DFT results

Crystal & Symmetry & System & Theory & Remark & Result & experimental value \\
\hline
Mg3HgSe4 & P-43m & (210) surface & r2SCAN+rVV10 & - & surface energy 0.74 J/m² & - \\
Sc2Hf3N4 & C2/m & (010) surface & RPBE & on (010), next to Hf and Sc & barrier to splitting adsorbed CO in RPBE 0.35 eV; transition-state energy for splitting CO in RPBE -2.771 eV; energy of CO's fragments side by side in RPBE -3.23 eV & - \\
CdSiP$_{2}$ chalcopyrite & - & - & G₀W₀@r2SCAN (with r2SCAN's spin-orbit coupling added) & - & calculated least direct gap by G0W0 with spin-orbit coupling 2.12 eV; calculated excess of the least direct gap over the band gap by G0W0 with spin-orbit coupling 0.00 eV & - \\
ordered Rb$_{0.5}$Na$_{2.5}$As & Immm, No. 71 & - & r2SCAN+rVV10 & - & formation energy -0.48 eV per atom & - \\
2H-LiTaS$_{2}$ & - & - & r2SCANh & - & volume 15.6 Å³ per atom & - \\
ScAsO$_{3}$ & P2$_{1}$/m, No. 11 & - & r2SCAN+rVV10 & - & depth of the self-trapped hole's level 1.78 eV; hole self-trapping energy 0.642 eV & - \\
Be$_{2}$PbSnP$_{4}$ & I$\bar{4}$, No. 82 & - & r²SCAN & - & formation energy -0.19 eV per atom & - \\
CuGa$_{3}$P$_{2}$Se$_{2}$ & P$\bar{4}$m2, No. 115 & gap: HSE06, wavelength: 589, thickness: 500 & r²SCAN & - & calculated Kane energy of the transition across the least direct gap 3.09 eV & - \\
Pa5Sc3 & P4/mmm & (104) surface & r²SCAN & - & surface energy 1.43 J/m² & - \\
Sr2ScMoO6 & P21/c & - & HSE06 & - & calculated band gap 0.94 eV & - \\
ZrCuSiP(001) surface & P4/nmm, No. 129 & - & the study of adsorption in the RPA (on RPBE's orbitals and structures) & - & energy of CO on one atom less that at its best other site, in the RPA -0.22 eV & - \\
Cs$_{2}$SiS$_{3}$(001) surface & C2/m, No. 12 & - & r2SCAN+rVV10 & - & surface energy 0.26 J/m² & - \\
Al$_{2}$CS & I$\bar{4}$2d, No. 122 & Mg$_{Al}$ & the study of a defect (r2SCAN, against HSE06's band edges) & - & defect's formation energy in mid-gap, under the growth that favours it 2.55 eV & - \\
MoAlB MAB phase(010) surface & - & - & r²SCAN & - & adsorption energy of O by r2SCAN -1.69 eV; adsorption energy of C by r2SCAN 1.66 eV; adsorption energy of C less that of O by r2SCAN 3.356 eV & - \\
Ta$_{3}$Rh(210) surface & Pm$\bar{3}$n, No. 223 & - & GGA-PBEsol & - & work function 4.32 eV & - \\
VOCl & Pmmn, No. 59 & - & r2SCAN+U+rVV10 & - & largest atomic moment 1.51 μB; magnetisation 0.00 T; lead of parallel spins over the best other order -13 meV per magnetic atom & ordered moment = 1.3 μB (for V, 2 K, neutron powder diffraction) \\